Calculated properties

1. β-mercury sulfide: WC (remark: doubtful: it includes the strain energy of another functional's geometry) energy of formation -0.21 eV/atom; vs experiment: formation enthalpy -53.6 kJ/mol (black, cubic)
2. zinc-blende beryllium selenide [F-43m, no. 216], -2.4% [111] uniaxial strain: GGA-PBEsol lattice constant a 5.104 Å, density 4.398 g/cm³, mean distance to the nearest neighbour 2.190 Å, shortest distance from Se to its first shell of neighbours 2.190 Å, longest distance from Se to its first shell of neighbours 2.217 Å, mean transverse strain 0.443 %; vs experiment: unstrained BeSe (sphalerite, F-43m): a = 5.13 Å, density 4.315 g/cm³
3. Mn3Co3Sn2 [P4mm], +2.25% uniaxial strain along [100]: SCAN (remark: not the ground state) net moment 1.61 μB/atom
4. iron [Im-3m, no. 229]: GGA-PBE net moment 2.25 μB/atom; vs experiment: saturation moment per atom 2.22 μB (from saturation magnetisation)
5. Mo3Cr3Si2 [R32, no. 155], -3% [0001] uniaxial strain: revPBE density of states within about 0.2 eV of the Fermi level 0.634 states/eV per atom
6. In4AlGa3N7P [Pm, no. 6], (001)-plane biaxial strain: +3%: PET-MAD-S 1.6 (machine-learned potential) energy relative to the unstrained cell 18.03 meV/atom, mean in-plane stress, positive in tension 6.615 GPa
7. Mg3P2 [Pn-3m], +1.5% biaxial strain in the (111) plane: r²SCAN volume 21.9 Å³/atom; vs experiment: unstrained Mg3P2 (Pn-3m): volume 20.75 Å³/atom (diffraction)
8. 4H-silicon: PET-OMAD-S (machine-learned potential) bulk modulus 87 GPa; vs experiment: Si (Fd-3m): bulk modulus 100 GPa (single crystal, 298 K, from single-crystal elastic constants)
9. 4H-germanium, shear strain of +1.12% between the [1-100] and [0001] directions: LDA (remark: without LO-TO splitting) top optical phonon 297 cm-1; vs experiment: unstrained Ge (diamond, Fd-3m): highest zone-centre phonon 300.7 cm⁻¹ (single crystal, 298 K, Raman scattering)
10. Al2PAs [P3m1, no. 156], (0001)-plane biaxial strain: +3%: PBE+D3(BJ) volume 22.5 Å³/atom
11. barium iron tantalate [Fm-3m, no. 225]: r²SCAN+rVV10 largest spin moment on one atom 4.132 μB
12. MnNi2Sn3O9 [C2/c, no. 15]: r²SCAN largest spin moment on one atom 4.420 μB
13. MnFeNi6 [Fm-3m, no. 225]: GGA-PBEsol energy of formation -0.09 eV/atom
14. Mg4CdZnO6 [P2/m, no. 10], at 12 GPa: LDA volume 9.3 Å³/atom
15. Cs2AgInBr3Cl3 [Fmm2, no. 42]: PET-OMAD-S (machine-learned potential) volume 30.3 Å³/atom
16. Ga2TeSe [Cm, no. 8]: PBE+D3(BJ) computed band gap 0.00 eV; vs experiment: GaTe0.5Se0.5 (alloy, monoclinic, C2/m): band gap 1.8 eV (nanostructure, photoluminescence)
17. InGaAlP3 [P3m1, no. 156]: LDA bulk modulus 82 GPa
18. TaW3 [P2/m, no. 10]: r²SCAN+rVV10 volume 16.1 Å³/atom
19. NbRuSb [F-43m], on the lattice of NbCoSb: rVV10 lowest optical phonon at the zone centre (negative if imaginary) 215.7 cm⁻¹
20. SrAl6HfO12 [C2, no. 5]: GGA-PBE energy of formation -2.97 eV/atom
21. In2Ga2SSe3 [P3m1, no. 156], (0001)-plane biaxial strain: -2%: r²SCAN+D3(BJ) mean electron mass 0.17 m_e
22. LaRhAs [I41md, no. 109], +3% [110] uniaxial strain: r²SCAN computed band gap 0.00 eV
23. Ga2Al2BP5 [R3m, no. 160], under uniaxial strain of -4.5% in the [11-20] direction, other dimensions fixed: GGA-PBE (remark: doubtful) mean electron mass 0.41 m_e
24. magnesium chromite [I41/amd, no. 141]: rigid-ion Morse (force field) (remark: doubtful) volume 10.6 Å³/atom; vs experiment: volume 10.31 Å³/atom (diffraction)
25. Mg10ZnPb [P-62m, no. 189]: GGA-PBEsol volume 22.1 Å³/atom
26. Ba4AlFeNb2O12 [Amm2], +4.5% uniaxial strain along [010]: r²SCAN net moment 0.25 μB/atom
27. VTi3Si3Ge [Pm]: PET-OMat-S (machine-learned potential) energy of formation -0.61 eV/atom
28. Cu3Au-type MnZn3: GGA-PBE (remark: not the ground state) volume 13.8 Å³/atom; vs experiment: volume 14.38 Å³/atom (diffraction)
29. Ba2STe [R-3m]: GGA-PBEsol volume 36.4 Å³/atom
30. Sr3AsBi [Pm-3m, no. 221]: GGA-PBEsol volume 39.0 Å³/atom
31. CdMg2CuO4 [Pm, no. 6]: PET-OMat-S (machine-learned potential) shear modulus (Hill average) 24.21 GPa, Young's modulus (Hill average) 67.42 GPa, Poisson's ratio (Hill average) 0.392, longitudinal speed of sound in a polycrystal 5.492 km/s, transverse speed of sound in a polycrystal 2.313 km/s, elastic Debye temperature 329.2 K
32. Ga3AlAs3P [Pm]: PET-OMat-S (machine-learned potential) volume 23.0 Å³/atom